Simulation summary

| Compound | Space group | Case | experimental value | Method | Volume per atom [A^3/atom] |
|---|---|---|---|---|---|
| monoclinic molybdenum dioxide | - | - | volume = 10.83 Å³/atom (diffraction) | r²SCAN+rVV10 | 10.9 |
| In₂KNaPb₃Th | Pmm2 | - | - | DFT-r2SCAN | 29.5 |
| AgBa₃IO₇ | Cmcm | - | - | DFT-r2SCAN | 16.4 |
| Nd₂Ir₂O₇ (neodymium iridate) | Fd3̄m | - | - | r²SCANh | 12.7 |
| BiLa₄Se₃ | Pmmm | - | - | r²SCAN+rVV10 | 30.2 |
| AgAlS₄Zn₂ | I4̄2m | - | - | DFT-HSE06 | 20.6 |
| LiMg2Cu3 | P63/mmc | - | - | DFT-r2SCAN | 14.4 |
| diaspore-type scandium oxyhydroxide | - | - | - | r²SCAN+rVV10 | 9.8 |
| Nb3Ag | C2/m | - | - | DFT-r2SCAN | 17.8 |
| C₃Ca₂Hf₃O₂ | I4/mmm | - | - | DFT-r2SCAN | 13.0 |
| Sc7W3O20 | P2 | no spin | - | r²SCAN+U | 11.7 |
| Fe3ZnC | Pm-3m | - | - | OFR2 | 10.4 |
| Ir₃La₅Y | Cm | - | - | DFT-r2SCAN | 31.9 |
| AlCu₂GaO₄ | P2/c | - | - | DFT-HSE06 | 10.5 |
| Sm₂O₂(CO₃) (samarium oxycarbonate) | Cmcm | - | - | DFT-r2SCAN | 13.0 |
| InMgN₁₈Si₁₆Ti₃₆ | P6̄m2 | - | - | DFT-r2SCAN | 12.4 |
| AgTaO3 | R-3 | - | AgTaO3 (R3c): volume = 12.10 Å³/atom (diffraction) | DFT-HSE06 | 13.8 |
| C₃N₆Sn₂ | R3c | - | - | DFT-r2SCAN | 15.5 |
| K24Bi7AuCl48 | P-1 | - | - | HSEsol | 31.4 |
| Al₂O₄Sn | Ama2 | - | - | DFT-r2SCAN | 14.1 |
| NaRuO3 | Pn-3 | - | - | DFT-r2SCAN | 12.8 |
| HNi₂Sc₃Zr₃ | Cm | - | - | DFT-r2SCAN | 18.1 |
| LaMo₆S₄Se₄ | P1 | - | - | DFT-r2SCAN | 20.1 |
| Cs₂F₁₀K₂Mg₃ | I4/mmm | - | - | DFT-r2SCAN | 14.9 |